Simulation summary

## Ca3ZnN (Pm-3m), P substituting for N, 1 in 8
DFT (PBEsol) results
DOS within ~0.4 eV of E<sub>F</sub>: 0.670 states/eV per atom

## tetragonal Co<sub>9</sub>B<sub>2</sub>Si<sub>4</sub> (I-42m, tetragonal), neutral Co vacancy (V<sub>Co</sub>) (12-fold site), 30-atom cell
r2SCAN meta-GGA results
DOS within ~0.4 eV of E<sub>F</sub>: 0.547 states/eV per atom
DOS spin polarization near E<sub>F</sub>: -23.65 %
total spin moment per cell: 11.02 μ_B
largest single-site spin moment (m<sub>max</sub>): 1.030 μ_B

## Mg2VO4 (Fd-3m), Al substituting for Mg, 1 in 8
HSE06 hybrid DFT results
total spin moment per cell: 5 μ_B
largest single-site spin moment (m<sub>max</sub>): 1.225 μ_B

## monoclinic Ge<sub>2</sub>BiSb<sub>3</sub>Te<sub>8</sub> (Cm, monoclinic)
DFT-LDA results
remark: doubtful: it includes the strain energy of another functional's geometry
formation energy per atom: -0.1 eV/atom

## orthorhombic RbSrCl3 (Pnma)
HSE06 hybrid DFT results
calculated electronic band gap: 6.6 eV

## triclinic AlGa<sub>4</sub>NP<sub>4</sub> (P1, triclinic)
DFT-LDA results
calculated electronic band gap: 1.5 eV

## HfNi7As2 (I4/mmm)
r2SCAN meta-GGA results
lattice parameter a: 3.698 Å
cell parameter along the c axis: 19.02 Å
theoretical density: 9.436 g/cc
nearest-neighbor distance averaged over all atoms: 2.401 Å
minimum nearest-neighbour distance: 2.346 Å

## monoclinic SrMg<sub>2</sub>I<sub>6</sub> (C2/m, monoclinic), nanosheet, 1 layer
SevenNet-l3i5+D3(BJ) (machine-learned potential) results
cleavage energy: 0.2 J m⁻²

## Al7N2As5 (Cm), Si substituting for As (site 3 of 3), 1 in 10
r2SCAN meta-GGA results
lattice parameter a: 6.435 Å
lattice constant b: 26.57 Å
cell parameter along the c axis: 3.655 Å
average distance from the impurity site to the 4 nearest atoms: 2.429 Å
atomic volume change ΔΩ/Ω<sub>0</sub>: -0.415 %

## Cr2Fe5 (I4/mmm)
r2SCAN-L results
remark: doubtful: it includes the strain energy of another functional's geometry
formation energy per atom: 0.1 eV/atom

## La3Ir7Pd2 (C2/m), Ag substituting for Ir (6-fold site), 1 in 21
HSE06 hybrid DFT results
substitution energy E<sub>sub</sub>: 0.9 eV

## tetragonal K<sub>2</sub>MnCl<sub>4</sub>Br<sub>2</sub>(101) surface (I4/mmm, tetragonal), 11.3 Å film
r2SCAN+rVV10 results
IP: 6.7 eV

## monoclinic Pb<sub>2</sub>Ti<sub>3</sub>O<sub>8</sub>(110) surface (C2/m, monoclinic), 5.3 Å film
GW (G₀W₀@r2SCAN) results
calculated smallest direct gap: 5.522 eV

## MgSc2Si2 (P4/mbm), Mn substituting for Sc, 1 in 12
DFT (PBEsol) results
DOS within ~0.4 eV of E<sub>F</sub>: 0.454 states/eV per atom
DOS spin polarization near E<sub>F</sub>: 4.07 %
total spin moment per cell: 2.954 μ_B
largest single-site spin moment (m<sub>max</sub>): 3.216 μ_B

## tetragonal YbCoIn<sub>5</sub> (P4/mmm, tetragonal), neutral Co self-interstitial (Co<sub>i</sub>), 28-atom cell
r2SCAN meta-GGA results
remark: doubtful: the average over energy may be far from the value at the Fermi level itself, and can even change the other way
DOS within ~0.4 eV of E<sub>F</sub>: 1.239 states/eV per atom

## Zr2GaC (R3m), (11-20) surface, 9.9 Å film
vdW-DF3-opt1 results
remark: doubtful: it includes the strain energy of another functional's geometry
surface energy: 2.0 J m⁻²

## delafossite AgAlO<sub>2</sub> (R-3m, rhombohedral), Ni replacing Al (Ni<sub>Al</sub>), 14.3% Ni
r2SCAN meta-GGA results
calculated largest spacing between adjacent energy levels near the Fermi level: 1.325 eV
calculated gap between the highest occupied and lowest unoccupied levels: 0.000 eV
measured: undoped AgAlO2 (3-layer polytype, R-3m): band gap = 3.2 eV (powder, diffuse reflectance)

## orthorhombic Ni<sub>3</sub>Ag<sub>5</sub> (Cmmm, orthorhombic)
DFT (PBEsol) results
DOS within ~0.4 eV of E<sub>F</sub>: 1.228 states/eV per atom
DOS spin polarization near E<sub>F</sub>: -25.12 %
arithmetic mean of the Voigt and Reuss shear moduli: 43.13 GPa
E<sub>Hill</sub>: 117.8 GPa
Γ-point frequency of the computational cell's topmost phonon branch: 223.6 cm^-1
largest single-site spin moment (m<sub>max</sub>): 0.284 μ_B

## tetragonal LiMgBN<sub>2</sub>(100) surface (I-4m2, tetragonal), 7.6 Å film
rMS-RPBEl results
IP: 4.6 eV

## trigonal AsSCl (P3m1, trigonal)
TASK results
harmonic mean of the directional hole effective masses: 1.212 m0

## tetragonal Ta<sub>8</sub>Au(001) surface (I4/mmm, tetragonal), 6.8 Å film
HSE06 hybrid DFT results
E<sub>vac</sub> − E<sub>F</sub>: 4.1 eV

## cubic Ti<sub>3</sub>Ir(110) surface (Fm-3m, cubic), 11.0 Å film
r2SCAN+SOC results
calculated electronic band gap: 0.0 eV
measured: bulk Ti3Ir (A15, Pm-3n): band gap = 0 eV (a metal, no gap)

## monoclinic ScAlN<sub>2</sub> (Pm, monoclinic), Ga replacing Al (Ga<sub>Al</sub>) (site 3 of 4), 1 in 8
HSE06 hybrid DFT results
substitution energy E<sub>sub</sub>: 1.9 eV

## tetragonal GaAlSb<sub>2</sub>(110) surface (I-42d, tetragonal), 8.7 Å film
HSE06 hybrid DFT results
calculated smallest direct gap: 1.734 eV